Simulation summary

With DFT-PBEsol, we obtain for CeLaZn4 in Imm2 (+0.75% biaxial strain in the (001) plane) a largest local magnetic moment (spin contribution) of 0.345 μB, a total energy per atom referenced to zero strain of 0.475 meV per atom and an average in-plane stress (tensile positive) of 0.581 GPa.

Calculations on In₃PAs₂ in I4̄m2, no. 119 with DFT-PBEsol yield a calculated density of 5.329 g/cm³, an average nearest-neighbor distance of 2.598 Å, a lattice constant a of 4.262 Å, a c of 18.02 Å and a mean distance d_avg of the 4 nearest atoms from the In site of 2.607 Å.

With DFT-PBE, we obtain for Ni₄S₅F₃ in Imm2, no. 44 a lattice constant a of 6.473 Å, a b lattice parameter of 7.283 Å, a c of 8.762 Å, a calculated density of 3.635 g/cm³ and an average nearest-neighbor distance of 2.061 Å.

With GFN1-xTB (tight binding), we obtain for zinc-blende aluminum monophosphide in F4̄3m, no. 216 a Hill shear modulus of 37.84 GPa, a Young's modulus E in the Hill approximation of 96.33 GPa, a C11 of 103.8 GPa, a C12 of 54.11 GPa, a C44 of 50.16 GPa and a ν_VRH of 0.273.

With HSE06@PBE, we obtain for CaZn₃O₄ in Amm2, no. 38 (-2% biaxial strain in the (010) plane) a calculated minimum direct band gap of 3.052 eV.

Calculations on a two-dimensional crystal of plumbous iodide with DFT-HSE06 yield an electron affinity (EA) of 3.79 eV.

Calculations on Cd₂Zn₃SeTe₄ in R3m, no. 160 (at 2 GPa) with DFT-r2SCAN yield a V/N of 28.8 Å³ per atom.

With DFT-PBEsol, we obtain for NaAgHgO₂ in I4mm, no. 107 (remark: without LO-TO splitting) a maximum zone-center phonon frequency (no LO-TO splitting) of 561 cm^-1.

With DFT-r2SCAN, we obtain for PbBiInTe₄ in I4̄m2, no. 119 (remark: doubtful) a DOS near E_F (about ±0.2 eV) of 0.225 states/eV per atom.

Calculations on Ta2Nb4C3 in C2/m (C2/m order with 50% unlike pairs) with DFT-r2SCAN yield a lattice constant a of 11.31 Å, a b lattice parameter of 3.127 Å, a c of 7.348 Å, a calculated density of 10.13 g/cm³, an average nearest-neighbor distance of 2.192 Å and a ∠(a, c) of the conventional cell of 103.9 °.

Calculations on Li₄Na₂HgPb in P4/mmm, no. 123 (-0.8% biaxial strain in the (001) plane) with DFT-PBEsol yield a V/N of 20.5 Å³ per atom.

With DFT-PBE, we obtain for a two-dimensional crystal of copper dichloride (+1% biaxial strain in its plane) a largest local magnetic moment (spin contribution) of 0.490 μB.

Calculations on lead(II) zirconate in Amm2, no. 38 (+1.5% uniaxial strain along [010]) with PET-OMat-S (machine-learned potential) (remark: without LO-TO splitting) yield a maximum zone-center phonon frequency (no LO-TO splitting) of 519 cm^-1.

Calculations on RbP2BiSe6 in P21 with PBE+D3(BJ) (remark: doubtful) yield an electron effective mass of 1.47 m0.

Calculations on Ni₆SbS₂ in I4mm, no. 107 with DFT (LDA) yield a ΔH_f of -0.32 eV atom⁻¹.

Calculations on CaGa2P2 in P63/mmc with vdW-DF-C09 yield a ΔH_f of -0.72 eV atom⁻¹.

With SevenNet-0 (machine-learned potential), we obtain for La₂CdO₄ in I4/mmm, no. 139 (at 4 GPa) a V/N of 15.4 Å³ per atom.

Calculations on a sheet of ReMoS4 with DFT-r2SCAN yield an orientationally averaged effective hole mass (harmonic average) of 1.030 m0.

Calculations on α-quartz silicon(IV) oxide in P3₂21, no. 154 (-1.2% biaxial strain in the (10-10) plane) with DFT-PBE yield a c of 5.451 Å, a calculated density of 2.534 g/cm³, an average nearest-neighbor distance of 1.635 Å, a shortest Si nearest-neighbour distance of 1.635 Å, a distance from silicon to the furthest atom in its first coordination sphere of 1.639 Å and a lattice strain perpendicular to the (101̄0) planes of 0.396 %. Measurements on SiO2 (low quartz, P3121) find a = 4.914, c = 5.406 Å (298 K, synthetic, containing Li and Al in solid solution). Measurements on unstrained SiO2 (β-quartz (low-temperature form, trigonal), P3121) find a density of 2.65 g/cm³ (293 K).

Calculations on 4H-SiC in P63mc with SCAN (remark: doubtful: it includes the strain energy of another functional's geometry) yield a ΔH_f of -0.34 eV atom⁻¹. When SiC (P63mc) is measured, the formation enthalpy is -0.345 eV/atom (4H).

Calculations on FeMo₂ in P3̄m1, no. 164 (P-3m1 order with 42% unlike pairs) with PET-OMat-S (machine-learned potential) yield a V/N of 14.4 Å³ per atom.

Calculations on ordered Sn₀.₅Ge₀.₅ in I4̄m2, no. 119 with PET-MAD-S 1.6 (machine-learned potential) yield a ΔH_f of 0.29 eV atom⁻¹.

Calculations on ordered Ge₀.₅₆₂₅Si₀.₄₃₇₅ in Pm, no. 6 with DFT-PBEsol yield a V/N of 21.6 Å³ per atom.

With CHGNet 0.3.0 (machine-learned potential), we obtain for InNbO4 in Cmmm (+2% biaxial strain in the (001) plane) a V/N of 13.2 Å³ per atom. In the lab, unstrained InNbO4 (P2/c) shows a volume of 11.96 Å³/atom (diffraction).

With DFT-PBE, we obtain for YScGaN3 in Imm2 (remark: doubtful: it includes the strain energy of another functional's geometry) a ΔH_f of -1.15 eV atom⁻¹.

With HSE06@PBE, we obtain for InGaAl₂N₄ in P4̄2m, no. 111 a calculated VBM–CBM gap of 2.92 eV.

Calculations on a sheet of Al2SeS (+2% biaxial strain in its plane) with DFT-PBEsol yield an electron effective mass of 0.48 m0.

With PET-OMat-S (machine-learned potential), we obtain for Mn₂CuZn in P4/mmm, no. 123 (remark: not the ground state) a C11 of 91.57 GPa, a C12 of 96.30 GPa, a C13 of 85.11 GPa, a C33 of 102.8 GPa and a C44 of 86.95 GPa.

Calculations on a two-dimensional crystal of HfZrSn₂Te₈ (+1.5% biaxial strain in its plane) with DFT-r2SCAN yield an electron work function of 5.34 eV.

With MACE-MPA-0+D3(BJ) (machine-learned potential), we obtain for Hf₂TiS₃Se₃ in P3m1, no. 156 a V/N of 21.8 Å³ per atom.

Calculations on NaLiH2 in P4/mmm with DFT-PBE (remark: doubtful) yield an electron effective mass of 0.47 m0.

With DFT-PBE, we obtain for ordered Ge₀.₁₂₅Si₀.₈₇₅ in Cmm2, no. 35 (at 1.5 GPa) a V/N of 21.7 Å³ per atom.